Calculated properties

TmAl2Ge2 [P-3m1] was studied in r²SCAN, where its atomic volume equals 20.2 Å³/atom.

Ti5PtB8 [Pmmm] was studied in r²SCAN, where its atomic volume equals 9.5 Å³/atom.

Hf11N15 [C2/m] was studied in r²SCAN, where its atomic volume equals 13.4 Å³/atom.

CaRhGe3 [Pm-3n] was studied in GGA-PBEsol, where its atomic volume equals 17.9 Å³/atom.

Within r²SCAN+rVV10, VMoAs22Te12Se24 [P1] is found to have an atomic volume of 25.9 Å³/atom.

Within r²SCAN, TaGeSi [P4/nmm] is found to have an atomic volume of 16.1 Å³/atom.

Within r²SCAN+rVV10, CaLaN [F-43m] is found to have an atomic volume of 24.1 Å³/atom.

Within GGA-PBEsol, Ba2La3AsSe2S2 [I4/mmm] is found to have an atomic volume of 28.9 Å³/atom.

Within r²SCAN+rVV10, beta-MgMoO4 is found to have an atomic volume of 13.2 Å³/atom. In the lab, it shows a volume of 13.23 Å³/atom (293 K, diffraction).

Within r²SCAN, CaCl2 [Pa-3] is found to have an atomic volume of 25.8 Å³/atom. In experiments on CaCl2 (Pnnm), the volume is 28.09 Å³/atom (diffraction).

Within r²SCAN, RhAl2Si [P6_3/mmc] is found to have an atomic volume of 14.7 Å³/atom.

YCuS2 [Pnma] was studied in r²SCAN, where its atomic volume equals 20.7 Å³/atom. Experiment gives YCuS2 (Pnma) a volume of 21.06 Å³/atom (diffraction).

Hf2SnV5S12 [P-1] was studied in r²SCAN, where its atomic volume equals 20.4 Å³/atom.

Within r²SCAN, triclinic Sr2V2O7 is found to have an atomic volume of 14.5 Å³/atom. As measured, Sr2V2O7 (P41) has a volume of 14.50 Å³/atom (diffraction).

Lu21In6HfN28 [R-3] was studied in r²SCAN, where its atomic volume equals 13.1 Å³/atom.

Within r²SCAN, Ti3Re2AuHg [P4/mmm] is found to have an atomic volume of 16.3 Å³/atom.

Within r²SCAN+U+rVV10, NaCaPbBiMn6O16 [Pm] is found to have an atomic volume of 11.9 Å³/atom.

ordered RuSe0.25S1.75 [Pm] was studied in r²SCAN, where its atomic volume equals 15.8 Å³/atom.

SrMgPF [P4/nmm] was studied in HSE, where its atomic volume equals 19.9 Å³/atom.

Within r²SCAN, W2Ru5BeB2 [P4/mbm] is found to have an atomic volume of 11.8 Å³/atom.

Hf2TaTe2 [I4/mmm] was studied in r²SCAN+rVV10, where its atomic volume equals 23.8 Å³/atom.

Within HSE, Ni3V2O8 [R-3m] is found to have an atomic volume of 10.6 Å³/atom. As measured, Ni3V2O8 (Cmce) has a volume of 10.65 Å³/atom (diffraction).

Within HSE, K3LuH6 [P2_1/c] is found to have an atomic volume of 19.4 Å³/atom.

Within r²SCAN+rVV10, Cu2CdGeTeSe3 [Cm] is found to have an atomic volume of 24.1 Å³/atom.